Measurements on IrCr3 (Pm-3n) find a = 4.668 Å (A15). With BEEF-vdW, we obtain for IrCr3 (space group Pm-3n, cubic) a lattice constant a of 4.697 Å.
Experimentally, Cd3Cs2Te4 (Ibam) has a = 6.667, b = 13.01, c = 15.39 Å (diffraction, on the paper's own axes). With r2SCAN0, we obtain for Cd3Cs2Te4 (space group Ibam, orthorhombic) a lattice constant a of 6.802 Å, a lattice constant b of 13.221 Å and a lattice constant c of 15.676 Å.
In the lab, AgLaSb2 (P4/nmm) shows a = 4.39, c = 10.84 Å (tetragonal high-temperature phase). With MS2, we obtain for AgLaSb2 (space group P4/nmm, tetragonal) a lattice constant a of 4.390 Å and a lattice constant c of 10.743 Å.
Experiment gives SrSO4 (Pnma) a = 8.36 Å (synchrotron powder XRD, on the paper's own axes). With PBE, we obtain for celestine (SrSO4) (space group Pnma, orthorhombic) a lattice constant a of 8.458 Å, a lattice constant b of 5.463 Å and a lattice constant c of 6.973 Å.
Measurements on AuRbCl4 (C2/c) find b = 5.902 Å (crystal structure determination, on the paper's own axes). Calculations on AuRbCl4 (space group C2/c, monoclinic) with rev-vdW-DF2 yield a lattice constant a of 12.227 Å, a lattice constant b of 5.790 Å, a lattice constant c of 9.912 Å and a cell angle β of 101.36 degrees.
When AlZr3 (Pm-3m) is measured, a = 4.372 Å (Cu3Au type). With PBE0, we obtain for L12 AlZr3 a lattice constant a of 4.366 Å.
Experimentally, TmTe (Fm-3m) has a = 6.338 Å (diffraction). Calculations on rock-salt TmTe (space group Fm-3m) (4f electrons in the valence) with r2SCAN0 yield a lattice constant a of 6.397 Å.
Experimentally, CdSmCsSe3 (Cmcm) has a = 4.3, b = 15.779, c = 11.201 Å (153 K, diffraction, on the paper's own axes). With BEEF-vdW, we obtain for CdSmCsSe3 (space group Cmcm, orthorhombic) a lattice constant a of 4.392 Å, a lattice constant b of 16.425 Å and a lattice constant c of 11.427 Å.